First-principles data

PW91 predicts that a two-dimensional (2D) nanosheet of WMoSe4 (+1% in-plane biaxial strain) has a CBM effective mass of 0.42 m_e.
SevenNet-0+D3(BJ) (machine-learned potential) gives Tl2Ga2Se3Te (space group P3m1) a lowest zone-center optical phonon frequency (negative if imaginary) of 11.97 1/cm.
PET-OMat-S (machine-learned potential) predicts that PbGeSi (space group Imma) has a formation energy per atom of 0.25 eV per atom.
rev-vdW-DF2 predicts that Nb4S3Se3Te2 (space group P3m1) has a density of states within about 0.4 eV of the Fermi energy of 0.792 states/eV per atom.
GGA-PBEsol predicts that a sheet of WMoS4 (+3.2% uniaxial strain along a shortest lattice vector, other dimensions held) has an average distance from each atom to its closest neighbor of 2.391 Å, a z_max − z_min of the atomic positions of 3.089 Å, a shortest Mo nearest-neighbour distance of 2.395 Å and a d_max from Mo to its first coordination shell of 2.412 Å.
SevenNet-0 (machine-learned potential) gives BaSrTiZrO6 (space group Pmmm) a formation energy per atom of -3.19 eV per atom.
In experiments on CuInO2 (R-3m) at ambient pressure, the volume is 13.60 Å³/atom (diffraction). PBE+D3 predicts that CuInO2 (space group R3m) (under 1.5 GPa pressure) has a cell volume per atom of 13.8 Å³ per atom.
GGA-PBEsol gives Y2InGaO6 (space group R3) a unit cell dimension a of 5.494 Å, a cell length c of 14.60 Å, a ρ_calc of 5.983 g/cc, an average distance from each atom to its closest neighbor of 2.077 Å, a shortest Y nearest-neighbour distance of 2.163 Å and a d_max from Y to its first coordination shell of 2.360 Å.
rev-vdW-DF2 gives GaBS2 (space group P-6m2) (-2.4% biaxial strain in the (0001) plane) a unit cell dimension a of 3.208 Å, a cell length c of 14.87 Å, a ρ_calc of 3.624 g/cc, an average distance from each atom to its closest neighbor of 2.063 Å, a shortest S nearest-neighbour distance of 2.029 Å and a d_max from S to its first coordination shell of 2.250 Å.
LDA predicts that Nb3Co2NiSi3 (space group P3m1) has a cell volume per atom of 14.4 Å³ per atom.
GGA-PBE gives Mg2CdHg2Te5 (space group I-4m2) a CBM effective mass of 0.07 m_e.
r²SCAN gives Bi2TiAlO6 (space group P4/mmm) a cell volume per atom of 11.5 Å³ per atom.
r²SCAN gives Sc2AlN3 (space group P-3m1) a K_0 of 228 GPa.
LDA gives CoAg2Al (space group P3m1) (at 10 GPa) (remark: doubtful) a magnetization M of 0.23 μ_B/atom.
GGA-PBE gives ScFe6Ge6 (space group P6/mmm) (strained +0.75% in shear between [1-100] and [11-20]) a magnetization M of 0.84 μ_B/atom.
As measured, unstrained NaF (Fm-3m) has a band gap of 11.0 eV. PBE0@PBE predicts that rock-salt NaF (uniaxial ε_[110] = +2%, ε_⊥ = 0) has a calculated smallest valence-to-conduction band gap at the same k-point of 8.886 eV.
GGA-PBEsol gives Nb3CN2 (space group P-3m1) a density of states within about 0.2 eV of the Fermi energy of 0.434 states/eV per atom.
GGA-PBEsol predicts that NbWCo6 (space group P-6m2) (+1.2% isotropic strain within the (0001) plane) has a relative change in the (0001) interplanar spacing of -0.759 %.
In the lab, unstrained Ba2CaWO6 (I4/m) shows a volume of 14.76 Å³/atom (diffraction). PET-OMAD-S (machine-learned potential) predicts that Ba2CaWO6 (space group I4/m) (+2.4% biaxial strain in the (110) plane) has a cell volume per atom of 15.1 Å³ per atom.
GGA-PBEsol predicts that GeSi2 (space group P3m1) (uniaxial [0001] strain of -2%) has a cell volume per atom of 20.7 Å³ per atom.
MACE-MPA-0 (machine-learned potential) gives W3Mn3Pt2 (space group P-6m2) a K_0 of 189 GPa.
rev-vdW-DF2 predicts that a sheet of PtSSe (+0.8% biaxial strain in its plane) has a lowest zone-center optical phonon frequency (negative if imaginary) of 201.6 1/cm.
r2SCAN+rVV10 gives CoTiF6 (space group Fm-3m) (remark: not the ground state) a formation energy per atom of -3.10 eV per atom.
MACE-MPA-0+D3(BJ) (machine-learned potential) predicts that InGaPAs (space group Pmm2) (remark: without LO-TO splitting) has a highest optical phonon frequency at Γ of 322 1/cm.